First-principles data

TlCdScF6 (No. 74) by HSE06 => calculated least direct gap 6.22 eV, calculated band gap with spin-orbit coupling 5.93 eV, calculated least direct gap with spin-orbit coupling 5.96 eV
SrPb2NpO8 (No. 65) by r2SCAN => calculated least direct gap 0.91 eV, calculated band gap with spin-orbit coupling 0.84 eV
TlCuSe (No. 129) by HSE06 => calculated least direct gap 1.49 eV, calculated band gap with spin-orbit coupling 0.27 eV, calculated least direct gap with spin-orbit coupling 1.32 eV [experiment: TlCuSe (P4/nmm): band gap = 0.56 eV (polycrystal, doped, Arrhenius fit of Hall carrier density)]
TlYbSe2 (No. 166) by HSE06 => calculated least direct gap 1.04 eV
(NH4)2SnCl6 (Fm-3m) by HSE06 => calculated least direct gap 3.64 eV, calculated band gap with spin-orbit coupling 3.62 eV, calculated least direct gap with spin-orbit coupling 3.62 eV
AsSeBr (No. 11) by HSE06 => calculated least direct gap 1.64 eV, calculated band gap with spin-orbit coupling 1.56 eV
LiBaYTe3 (Cmcm) by r2SCAN+rVV10 => calculated least direct gap 1.44 eV, calculated band gap with spin-orbit coupling 0.98 eV
Li3V2O4F2 (No. 11) by r2SCAN+U => calculated least direct gap 0.56 eV
NiRuTe4 (No. 14) by HSE06 => calculated least direct gap 0.59 eV
orthorhombic YbAlO3 by HSE06 => calculated least direct gap 4.60 eV [experiment: optical gap = 5.0 eV (295 K, optical absorption edge)]
BaHf(BO3)2 (R-3) by r2SCAN => calculated least direct gap 5.42 eV, calculated band gap with spin-orbit coupling 5.40 eV
Bi2MnCrO6 (P1) by r2SCAN+U => calculated least direct gap 0.89 eV, calculated band gap with spin-orbit coupling 0.72 eV
Rb2ZrAs2S6 (No. 147) by HSE06 => calculated least direct gap 2.53 eV, calculated band gap with spin-orbit coupling 2.49 eV
TiPdPb (F-43m) by HSE06 => calculated least direct gap 1.49 eV, calculated band gap with spin-orbit coupling 0.57 eV, calculated least direct gap with spin-orbit coupling 1.33 eV
Ca3CoMnO6 (C2/c) by HSE06 => calculated least direct gap 3.60 eV [experiment: Ca3CoMnO6 (R-3c): band gap = 1.73 eV (film, UV-visible absorption)]
In3AsSe3 (Pmn21) by HSE06 => calculated least direct gap 1.01 eV, calculated band gap with spin-orbit coupling 1.01 eV
Li2ThGeSe4 (No. 10) by HSE06 => calculated least direct gap 1.88 eV, calculated band gap with spin-orbit coupling 1.53 eV, calculated least direct gap with spin-orbit coupling 1.88 eV
Rb2Li2SiO4 (P-1) by HSE06 => calculated least direct gap 5.83 eV, calculated band gap with spin-orbit coupling 5.73 eV
CoMoSeO6 (No. 18) by HSE06 => calculated least direct gap 4.03 eV
Cs3ScF6 (No. 128) by r2SCAN => calculated least direct gap 7.33 eV
BiGa3(BO3)4 (R32) by GW (G₀W₀@r2SCAN) => calculated least direct gap 6.50 eV, quasiparticle weight at valence top 0.80, quasiparticle weight at conduction bottom 0.84, calculated band gap with spin-orbit coupling 5.31 eV, calculated least direct gap with spin-orbit coupling 5.37 eV
Rb2K3AgBr6 (No. 12) by HSE06 => calculated least direct gap 4.35 eV, calculated band gap with spin-orbit coupling 4.24 eV
CsPt(HF2)F4 (No. 5) by HSE06 => calculated least direct gap 4.55 eV, calculated band gap with spin-orbit coupling 4.34 eV, calculated least direct gap with spin-orbit coupling 4.39 eV
AgAuF4 (No. 140) by HSE06 => calculated least direct gap 2.76 eV, calculated band gap with spin-orbit coupling 2.66 eV, calculated least direct gap with spin-orbit coupling 2.66 eV